Simulation summary

[optB88-vdW] Ni3Zn (Pm-3m): theoretical electronic band gap = 0.00 eV
[PBE+D3(BJ)] HfSnVTe6 (P3m1): theoretical electronic band gap = 0.00 eV
[HSE06] CdZnSe2 (R3m): theoretical electronic band gap = 1.68 eV [observed: CdZnSe2 (alloy, F-43m): band gap 2.1 eV (experimental value quoted from Adachi's 2009 compilation)]
[PBE] HT-clinoenstatite MgSiO3, uniaxially strained by +1% along [100]: theoretical electronic band gap = 4.54 eV [observed: unstrained MgSiO3 (enstatite, Pbca): band gap 8.8 eV (300 K, normal-incidence specular reflectance)]